DFT results

| Compound | Space group | System | Method | Result | experimental value |
|---|---|---|---|---|---|
| hcp elemental cadmium | - | P = 4 GPa | DFT-r2SCAN | electronic density of states near the Fermi level (within about 0.2 eV) 0.232 states/eV per atom; average Fermi velocity 12.96 10⁵ m/s | - |
| AlB2-type scandium diboride | - | - | DFT-r2SCAN | electronic density of states near the Fermi level (within about 0.2 eV) 0.281 states/eV per atom; average Fermi velocity 6.307 10⁵ m/s; direction-averaged Drude plasma frequency 5.569 eV; free-carrier plasma energy in the ab plane 5.698 eV; intraband plasma frequency ω_p (E ∥ c) 5.303 eV; orientationally averaged ρλ figure of merit 10.63 10⁻¹⁶ Ω m² | - |
| B11 AgZr | P4/nmm, #129 | - | DFT-r2SCAN | electronic density of states near the Fermi level (within about 0.2 eV) 0.543 states/eV per atom; average Fermi velocity 4.849 10⁵ m/s; direction-averaged Drude plasma frequency 4.517 eV; free-carrier plasma energy in the ab plane 4.673 eV; intraband plasma frequency ω_p (E ∥ c) 4.186 eV; orientationally averaged ρλ figure of merit 13.22 10⁻¹⁶ Ω m² | - |
| B2 PtSc | - | - | DFT-PBE | electronic density of states near the Fermi level (within about 0.2 eV) 0.589 states/eV per atom; average Fermi velocity 7.585 10⁵ m/s | - |
| OsO2 (osmium(IV) oxide) | P4_2/mnm, #136 | - | LAK | electronic density of states near the Fermi level (within about 0.2 eV) 0.337 states/eV per atom | - |
| V2BaH2 | P-3m1, #164 | - | DFT-PBE | electronic density of states near the Fermi level (within about 0.2 eV) 1.038 states/eV per atom | - |
| MoTaNb | I4mm, #107 | - | DFT-PBE | electronic density of states near the Fermi level (within about 0.2 eV) 0.934 states/eV per atom; average Fermi velocity 4.977 10⁵ m/s | - |
| LaMg2 | Fd-3m, #227 | - | DFT-PBEsol | electronic density of states near the Fermi level (within about 0.2 eV) 0.928 states/eV per atom | - |
| face-centered cubic iridium | - | P = 10 GPa | DFT-r2SCAN | electronic density of states near the Fermi level (within about 0.2 eV) 0.841 states/eV per atom; average Fermi velocity 8.461 10⁵ m/s; direction-averaged Drude plasma frequency 11.04 eV; orientationally averaged ρλ figure of merit 3.679 10⁻¹⁶ Ω m² | Ir (Fm-3m): product of resistivity and mean free path 3.8 10⁻¹⁶ Ω m² (film, 295 K, by Fuchs' model, Fuchs-Sondheimer fit of resistivity against thickness) |
| VWHfC3 | P3m1, #156 | - | DFT-r2SCAN | electronic density of states near the Fermi level (within about 0.2 eV) 0.396 states/eV per atom | - |
| SnZn2O3 | I4/mmm | - | DFT-r2SCAN | electronic density of states near the Fermi level (within about 0.2 eV) 0.110 states/eV per atom | - |
| TiAl (titanium monoaluminide) | P-6m2, #187 | - | DFT-r2SCAN | electronic density of states near the Fermi level (within about 0.2 eV) 1.156 states/eV per atom; average Fermi velocity 3.143 10⁵ m/s; direction-averaged Drude plasma frequency 4.795 eV; free-carrier plasma energy in the ab plane 5.292 eV; intraband plasma frequency ω_p (E ∥ c) 3.604 eV; orientationally averaged ρλ figure of merit 8.116 10⁻¹⁶ Ω m² | - |
| gray tin (elemental tin) | - | P = 2 GPa | DFT-PBEsol | electronic density of states near the Fermi level (within about 0.2 eV) 0.051 states/eV per atom; Voigt–Reuss–Hill shear modulus 21.95 GPa; Hill-averaged Young's modulus 57.62 GPa; second-order elastic constant C11 71.75 GPa; second-order elastic constant C12 40.95 GPa; second-order elastic constant C44 27.83 GPa | Sn (Fd-3m) at ambient pressure: C11 69 GPa (semiconducting form); Sn (I41/amd) at ambient pressure: Young's modulus 55 GPa (298 K); Sn (diamond, Fd-3m) at ambient pressure: C12 29 GPa; Sn (gray tin, Fd-3m) at ambient pressure: C44 36.2 GPa (300 K); Sn (tetragonal, I41/amd) at ambient pressure: shear modulus 20.4 GPa (polycrystal) |
| AgLi | Pm-3m, #221 | cell parameters taken from MgAg | WC | electronic density of states near the Fermi level (within about 0.2 eV) 0.294 states/eV per atom; direction-averaged Drude plasma frequency 6.902 eV; orientationally averaged ρλ figure of merit 11.26 10⁻¹⁶ Ω m² | - |
| CaCu5-type YCu5 | P6/mmm | - | LDA+SOC | electronic density of states near the Fermi level (within about 0.2 eV) 0.521 states/eV per atom | - |
| CuPt2 | P-3m1, #164 | cell parameters taken from Al2Cu | rVV10 | electronic density of states near the Fermi level (within about 0.2 eV) 1.268 states/eV per atom; average Fermi velocity 3.655 10⁵ m/s | - |